First-principles data

CTaTi2 [Cmmm] / LDA / average DOS within approximately ±0.2 eV of the Fermi level: 0.768 states/eV per atom / average Fermi velocity: 2.592 10⁵ m/s
GeTi3 [Pm-3n] / AM05 / average DOS within approximately ±0.2 eV of the Fermi level: 1.498 states/eV per atom
CaB2Se4 [Cccm] / PBEsol / elastic Debye temperature θ_D: 305.5 K
As2SSe2 [R-3m], -1.2% uniaxial deformation along [11-20] / vdW-DF-C09 / average electron effective mass: 0.14 mₑ
K2SnAs2 [Ibam] / r2SCAN / calculated smallest direct gap: 1.389 eV
AuNi2Sn [F-43m] / r2SCAN / formation energy per atom: 0.08 eV per atom
MgO8P2Sn [C2/m], +0.5% (010) biaxial strain / r2SCAN / strain energy per atom: 0.108 meV per atom / half-trace of the in-plane stress tensor (compression negative): 0.748 GPa
Fe2PtCo2NiGa2 [P-4m2] / PBEsol / lowest optical phonon frequency at Γ (imaginary shown as negative): 106.7 cm^-1
SrZnSn [P-6m2] / HSE03 / average DOS within approximately ±0.2 eV of the Fermi level: 0.357 states/eV per atom
La12PdAuIn4 [P-62m], -1.5% biaxial strain in the (0001) plane / PET-OMat-S (machine-learned potential) / strain energy per atom: 0.746 meV per atom / half-trace of the in-plane stress tensor (compression negative): -0.265 GPa
KCdCO3F [P-6m2] / r2SCAN / lattice parameter along the a axis: 5.052 Å / lattice parameter c: 4.436 Å / D_calc: 3.904 g/cm³ / mean NN distance: 1.763 Å [observed: a = 5.129, c = 4.428 Å (hexagonal KCaCO3F-type, 300 K, powder XRD)]
CaNb2O5 [Pmmn] / PBEsol+DMFT / calculated band-gap energy: 0.00 eV